rMS-RPBEl predicts that LaGaAl₂O₆ (P1̄) has a conduction-band effective mass of 0.45 m_0. HSE06 predicts that substitutional arsenic on the phosphorus site (As_P) in Sr₃MgP (Pm3̄m) (1 out of 8) has a density of states within about 0.4 eV of the Fermi energy of 0.692 states/eV per atom. PET-OMAD-S (machine-learned potential) predicts that BaTiBi3 (P63/mmc) (remark: without LO-TO splitting) has a highest Γ-point phonon frequency of 217 cm⁻¹. MACE-MPA-0 (machine-learned potential) predicts that Ba₃SrIr₂O₉ (P3̄m1) has an E_f of -2.0 eV atom⁻¹. r2SCAN gives substitutional bismuth on the hafnium site (Bi_Hf) in HfNi₂Si₂ (I4/mmm) (1 out of 5) a density of states within about 0.4 eV of the Fermi energy of 0.480 states/eV per atom. r2SCAN gives ordered Zn₀.₂₅Cd₀.₅Hg₀.₂₅Te (P4̄2m) a ρ_calc of 6.197 g/cm3, an average nearest-neighbor distance of 2.732 Å, a unit-cell parameter a of 6.448 Å, a unit-cell edge length c of 6.453 Å, an average bond length from Hg to its 4 closest atoms of 2.843 Å and an average bond length from Cd to its 4 closest atoms of 2.832 Å. PBEsol gives the neutral arsenic vacancy (V_As) (site 2 of 2) in ordered NbAs₀.₅P₀.₅ (C2) (36-atom supercell, referenced to the pure elements) (remark: doubtful) an E_f of 3.8 eV. PBEsol predicts that the (11-20) surface of Sr2FeAuO6 (R-3) (5.6 Å film) (remark: not the ground state) has a specific surface energy of 0.5 J/m^2. BEEF-vdW predicts that the (101) surface of V5MnRu4 (P4/mmm) (11.5 Å film) (remark: doubtful: it includes the strain energy of another functional's geometry) has a specific surface energy of 2.8 J/m^2. PBEsol predicts that CoPtCu (I4mm) has a longitudinal acoustic velocity (polycrystalline average) of 4.952 km s⁻¹, a transverse sound velocity vt of the polycrystalline aggregate of 2.607 km s⁻¹ and a θD from elastic constants of 374.5 K. AK13 predicts that the neutral fluorine vacancy (V_F) (11-fold site) in CaF₂ (P6̄2m) (supercell of 54 atoms) has a calculated widest band gap in the vicinity of the Fermi level of 4.586 eV and a calculated HOMO-LUMO gap of 3.335 eV. In the lab, undoped CaF2 (Fm-3m) shows a band gap of 11.8 eV. r2SCAN gives Ca₂Zn₄Al₃Sn (C222) a transverse sound velocity vt of the polycrystalline aggregate of 3.264 km s⁻¹ and a θD from elastic constants of 397.2 K.